Simulation summary

At the r2SCANh level, Ca4GeN4 (I-4) shows a volume of 19 Å³/atom.

At the DFT (PBEsol) level, Nb2Mo2C3 (C2/m, monoclinic) shows a volume of 12 Å³/atom.

According to r2SCAN meta-GGA, Au3InO6 (R-3, rhombohedral) has a volume of 13 Å³/atom.

According to r2SCANh, Sr3TeO6 (P2_1/c, monoclinic) has a volume of 15 Å³/atom. As measured, Sr3TeO6 (P-1) has a volume of 14.36 Å³/atom (296 K, diffraction).

According to r2SCAN+rVV10, CsInTe2 (C2/c, monoclinic) has a volume of 43 Å³/atom.

According to r2SCAN+U, CaCuPt2O6 (C2/m, monoclinic) has a volume of 13 Å³/atom.

At the r2SCAN+rVV10 level, SrI2·6H2O (P321, trigonal) shows a volume of 13 Å³/atom.

According to DFT (PBEsol), KZnGa3P4 (P3m1, trigonal) has a volume of 21 Å³/atom.

At the r2SCAN meta-GGA level, Zr3TiNi2 (Fd-3m, cubic) shows a volume of 17 Å³/atom.

At the DFT (PBEsol) level, W2Mo2C3 (P6_3/mmc, hexagonal) shows a volume of 11 Å³/atom.

At the r2SCAN+rVV10 level, Y4N3S (R-3m, rhombohedral) shows a volume of 16 Å³/atom.

At the r2SCAN+rVV10 level, Cs2ZnSnTe4 (C2/c) shows a volume of 41 Å³/atom.